At the GLLB-SC level, Na5AuO2S (space group P4/mmm, no. 123) shows a m_e* of 0.62 m₀.

At the r²SCAN level, a 2D slab of NbTe2 shows a work function Φ of 5.13 eV.

According to GGA-PBE, LaYAl2O6 (space group P4/mmm, no. 123) has a calculated direct band gap of 3.266 eV.

At the PET-OMat-S (machine-learned potential) level, Sr2MgMoO6 (space group I4/m) shows a V/N of 12.7 Å^3/atom. In the lab, Sr2MgMoO6 (P-1) shows a volume of 12.27 Å³/atom (diffraction).

According to GGA-PBEsol, Hf2W (space group Cmmm, no. 65) (+1.2% [010] uniaxial strain) has a V/N of 19.0 Å^3/atom.

According to GGA-PBE, Sr3Fe2O5I2 (space group I4/mmm, no. 139) has a net magnetization of 0.70 Bohr magnetons per atom.

At the SevenNet-0 (machine-learned potential) level, SiGe (space group Imm2, no. 44) ((001)-plane biaxial strain: +2%) (remark: without LO-TO splitting) shows a maximum zone-center phonon frequency (no LO-TO splitting) of 380 cm^-1. As measured, Si0.5Ge0.5 (diamond-type random alloy, Fd-3m) has a highest zone-centre phonon of 490 cm⁻¹ (film, 300 K, Raman scattering).

According to PET-OMAD-S (machine-learned potential), AgCuCl2 (space group R3m, no. 160) (under 6 GPa pressure) (remark: without LO-TO splitting) has a maximum zone-center phonon frequency (no LO-TO splitting) of 350 cm^-1.

According to r²SCAN0, CaCdPF (space group P4/nmm, no. 129) has a calculated E_g of 2.88 eV.

At the GGA-PBE level, YbO (space group Fm-3m, no. 225) (remark: doubtful) shows a density of 11.84 g cm⁻³, an average nearest-neighbor distance of 2.367 Å, a cell length a of 4.734 Å and an average of the 6 shortest interatomic distances from the O site of 2.367 Å. In experiments on it, a = 4.877 Å (rock salt, phase prepared at high pressure).

According to LDA, beta-Y2Si2O7 (space group C2/m) has a calculated direct band gap of 4.737 eV.

At the PBE+U level, Mn2NiMoO6 (space group R3, no. 146) shows a maximum local spin moment of 4.580 μ_B.

According to MACE-MPA-0 (machine-learned potential), wurtzite InN (space group P63mc) (-0.75% biaxial strain in the (11-20) plane) has a V/N of 16.0 Å^3/atom. Experiment gives unstrained InN (P63mc) a volume of 15.39 Å³/atom (diffraction).

According to GGA-PBEsol, CdHgS2 (space group P3m1, no. 156) (+1% [11-20] uniaxial strain) has an elastic strain energy of 0.336 meV/atom and a uniaxial stress σ (positive in tension) of 0.482 GPa.

At the GGA-PBE level, La2SO6 (space group C2/c, no. 15) shows a cell length a of 14.47 Å, a b lattice parameter of 4.316 Å, a c of 8.447 Å, a density of 5.349 g cm⁻³, an average nearest-neighbor distance of 1.891 Å and a lattice angle β of the conventional cell of 107.1 degrees. As measured, it has a = 14.349, b = 4.285, c = 8.386 Å (powder, neutron and X-ray diffraction, on the paper's own axes) and a density of 5.58 g/cm³ (X-ray density).

According to r²SCAN, bcc Mg has a density of states within about 0.2 eV of the Fermi energy of 0.400 states/eV per atom.

At the GGA-PBEsol level, VNbO5 (space group Pm, no. 6) ((001)-plane biaxial strain: -0.8%) shows a calculated direct band gap of 1.415 eV.

At the LDA level, HfSSe (space group P3m1, no. 156) ((0001)-plane biaxial strain: +0.5%) shows a calculated E_g of 0.50 eV.

At the WC level, palmierite-type Ba3Nb2O8 shows a calculated direct band gap of 4.702 eV.

At the HSE06@PBE level, Mg6Zn2Te7Se (space group Imm2, no. 44) ((001)-plane biaxial strain: -1.5%) shows a calculated E_g of 1.09 eV.

At the GGA-PBEsol level, WMo (space group Cmmm, no. 65) (uniaxial ε_[001] = +1.5%, ε_⊥ = 0) shows a lowest q = 0 optical phonon frequency ν_opt (minus sign if imaginary) of 135.9 cm^-1.

At the PBE+U level, Rb4Cd3MnF12 (space group R-3m, no. 166) shows an enthalpy of formation of -2.76 eV per atom.

At the GGA-PBEsol level, InGaO3 (space group R3c, no. 161) shows a density of 6.980 g cm⁻³, an average nearest-neighbor distance of 1.979 Å, a cell length a of 5.268 Å, a c of 13.81 Å and an average of the 6 shortest interatomic distances from the In site of 2.184 Å.

At the LAK level, Ga4Al3As7 (space group R3m, no. 160) (ordering with R3m symmetry, 29% of pairs unlike) (remark: doubtful: it includes the strain energy of another functional's geometry) shows a total energy minus that of the R3m configuration in which 14% of pairs are unlike of 0.443 meV/atom.

At the GGA-PBEsol level, SnSi4C5 (space group P3m1) (remark: doubtful: it includes the strain energy of another functional's geometry) shows an enthalpy of formation of 0.05 eV per atom.

According to GFN1-xTB (tight binding), Co3NiSi4 (space group R3, no. 146) (under 8 GPa pressure) has a V/N of 11.2 Å^3/atom.

According to r²SCAN, Ba2LaNbO6 (space group C2/m) has a m_e* of 0.81 m₀.

According to r²SCAN, CaPtGa (space group Pnma, no. 62) (+1% [100] uniaxial strain) has a V/N of 19.9 Å^3/atom. Measurements on unstrained CaPtGa (Pnma) find a volume of 20.14 Å³/atom (diffraction).

According to GGA-PBEsol, Al6PAs2Sb3 (space group P3m1) (+1.5% biaxial strain in the (0001) plane) has a calculated direct band gap of 0.365 eV.

At the HSE level, LiAlO2 (space group P63/mmc, no. 194) (in the unit cell of LiGaO2) shows a calculated E_g of 5.17 eV.

At the GGA-PBEsol level, WMoO6 (space group P4/nmm, no. 129) ((110)-plane biaxial strain: +1%) (remark: without LO-TO splitting) shows a maximum zone-center phonon frequency (no LO-TO splitting) of 1028 cm^-1.

At the PBE+U level, EuSb2Nb2O9 (space group Cmc21) shows a V/N of 14.7 Å^3/atom.